DFT results

Ni₆In₂N in Fm3̄m, no. 225 by r²SCAN (remark: metallic, and in good metals electrons carry most of the heat) -> Wiedemann–Franz estimate of κ_e at T = 300 K 53 W/m-K, bulk modulus divided by modulus of rigidity 3.16, longitudinal acoustic velocity 5.20 km s⁻¹, transverse acoustic velocity 2.45 km s⁻¹, v_m 2.76 km s⁻¹, Debye temperature θ_D 361 K, κ_min 1.1 W/m-K
KCo₂As₂ in I4/mmm, no. 139 by r²SCAN (remark: metallic, and in good metals electrons carry most of the heat) -> Wiedemann–Franz estimate of κ_e at T = 300 K 32 W/m-K, bulk modulus divided by modulus of rigidity 1.51, longitudinal acoustic velocity 4.35 km s⁻¹, transverse acoustic velocity 2.58 km s⁻¹, v_m 2.86 km s⁻¹, Debye temperature θ_D 318 K, κ_min 0.74 W/m-K [lab value: Debye temperature 266 K (ThCr2Si2-type body-centred tetragonal, calorimetric, heat capacity)]
LaPd2Si2 in I4/mmm by r²SCAN (remark: metallic, and in good metals electrons carry most of the heat) -> Wiedemann–Franz estimate of κ_e at T = 300 K 42 W/m-K, bulk modulus divided by modulus of rigidity 2.20, longitudinal acoustic velocity 5.29 km s⁻¹, transverse acoustic velocity 2.81 km s⁻¹, v_m 3.14 km s⁻¹, Debye temperature θ_D 355 K, κ_min 0.87 W/m-K
B2 ScRh in Pm-3m by r²SCAN (remark: metallic, and in good metals electrons carry most of the heat) -> Wiedemann–Franz estimate of κ_e at T = 300 K 200 W/m-K, bulk modulus divided by modulus of rigidity 2.33, longitudinal acoustic velocity 5.66 km s⁻¹, transverse acoustic velocity 2.96 km s⁻¹, v_m 3.31 km s⁻¹, Debye temperature θ_D 387 K, κ_min 0.99 W/m-K [lab value: Debye temperature 409 K (CsCl type, calorimetric, extrapolated to 0 K)]